Ge1 La2 Te4 (#123)
functional: r2SCAN+rVV10
density: 6.18 g/cm³
energy above competing phases: 317 meV/atom
cohesive energy: 4.31 eV/atom
states at Fermi level: 0.36 per eV per atom

Co1 Si2 Ta1 (#71)
functional: r²SCAN
volume: 12.8 Å³/atom

Y2CrNiSi4 (Pmmn), (112) surface
functional: r²SCAN
work function: 3.86 eV

Cr3 Si5 Zr2 (#15)
functional: r²SCAN
net moment: 0.00 μB/atom

Bi1 In5 Se1 (#1)
functional: r2SCAN+rVV10
energy of formation: -0.15 eV/atom

Cu2 F6 Fe1 (#2)
functional: r2SCAN+U
energy of formation: -2.08 eV/atom

Ga6 Mn2 P1 (#113)
functional: r²SCAN
energy of formation: -0.13 eV/atom

Mo16 O44 Y1 (#1)
functional: r2SCAN+U
shear modulus: 27 GPa
Young's modulus: 65 GPa

Cs1 Sb1 (#14)
functional: r2SCAN+rVV10
volume: 45.9 Å³/atom
expt.: Cs1 Sb1 (P212121): volume = 46.16 Å³/atom (diffraction)

Cu1 Pt1 Se2 (#10)
functional: r2SCAN+rVV10
energy of formation: -0.30 eV/atom

Mn2ZnAs2 (Ibam)
functional: r²SCAN
largest atomic moment: 4.01 μB
magnetisation: 0.00 T
lead of parallel spins over the best other order: -377 meV per magnetic atom

Mn9 Nb2 Ti5 Zn2 (#1)
functional: r²SCAN
shear modulus: 67 GPa
Young's modulus: 157 GPa

BaCoO2 (I-42d)
functional: HSE06
calculated band gap: 3.59 eV

Ca3LaGaSb4 (P-1)
functional: r²SCAN
energy above competing phases: 21 meV/atom

AcFe5P3 (Cmcm)
functional: r²SCAN
density: 7.42 g/cm³
energy above competing phases: 53 meV/atom
cohesive energy: 4.67 eV/atom
states at Fermi level: 0.47 per eV per atom

CsCl-type CsBr
functional: r²SCAN
density: 4.37 g/cm³
cohesive energy: 3.03 eV/atom
expt.: density = 4.456 g/cm³ (CsCl structure), cohesive energy = 3.05 eV per atom (from formation heats)

Fe3Ga5O12 (P21)
functional: r²SCAN
shear modulus: 74 GPa
Young's modulus: 198 GPa

Nb4 Si1 (#167), ISPIN = 1
functional: r²SCAN
volume: 16.9 Å³/atom

Ni1 Pd3 (#194)
functional: r²SCAN
energy of formation: 0.04 eV/atom

Al1 Bi1 V3 (#160)
functional: r2SCAN+rVV10
energy of formation: -0.16 eV/atom

Ca1 Cu5 O6 (#131)
functional: r2SCAN+U
net moment: 0.00 μB/atom

ZrSeF2 (Pnma)
functional: r2SCAN+rVV10
calculated least direct gap: 2.22 eV

B2 O2 S1 (#8)
functional: r2SCAN+rVV10
bulk modulus: 17 GPa

Au2 Te6 U1 (#12)
functional: r2SCAN+rVV10
density: 9.29 g/cm³
energy above competing phases: 80 meV/atom
cohesive energy: 3.51 eV/atom
states at Fermi level: 0.56 per eV per atom